Simulation summary

Crystal & Symmetry & System & experiment & Functional & Result \\
\hline
InN₆Sc₅ & No. 12 & - & - & PET-MAD-S 1.6+D3(BJ) (machine-learned potential) & bulk modulus 199 GPa \\
Co₃Cu₃NbV & No. 115 & - & - & DFT-PBEsol & magnetic moment 0.2 μB/atom \\
aluminum vanadate & No. 65 & - & - & MACE-MPA-0+D3(BJ) (machine-learned potential) & bulk modulus 207 GPa \\
AgNiAsBr & R3m & at 1.5 GPa & - & DFT-PBE & theoretical band gap 0.0 eV \\
cubic perovskite barium stannate & - & fixed PbSnO₃ cell & unstrained BaSnO3 (Pm-3m): shear modulus = 99.9 GPa (polycrystal, 95% dense, ultrasonic pulse-echo), Young's modulus = 244 GPa (ceramic, 298 K, 95% dense) & DFT-PBE & shear modulus (Hill average) 99.29 GPa; Young's modulus (Hill average) 247.2 GPa; elastic constant C11 300.3 GPa; elastic constant C12 91.85 GPa; elastic constant C44 96.14 GPa \\
4H-SiC & P63mc & +0.5% biaxial strain in the (0001) plane & unstrained SiC (4H, P63mc): a = 3.08 Å (may contain about 1 at% Al, X-ray diffraction); unstrained SiC (mixed 4H and 6H, P63mc): density = 3.21 g/cm³ (ceramic, sintered with 1.5 wt% C added, about 0.6 wt% O in powder) & DFT-PBEsol & lattice constant a 3.095 Å; lattice constant c 10.07 Å; density 3.188 g/cm³; mean distance to the nearest neighbour 1.892 Å; shortest distance from Si to its first shell of neighbours 1.891 Å; longest distance from Si to its first shell of neighbours 1.897 Å \\
MnNa₅O₂S & No. 123 & - & - & DFT-PBE & largest spin moment on one atom 3.756 μB \\
Ge₅Si & No. 119 & - & - & DFT-PBEsol & volume 22 Å³/atom \\